1T-S2Ta
functional: PBE+D3(BJ)
E_f: -1.15 eV atom⁻¹
experiment: S2Ta (P63/mmc): formation enthalpy = -354 kJ/mol (powder, Kubaschewski's thermochemical tables)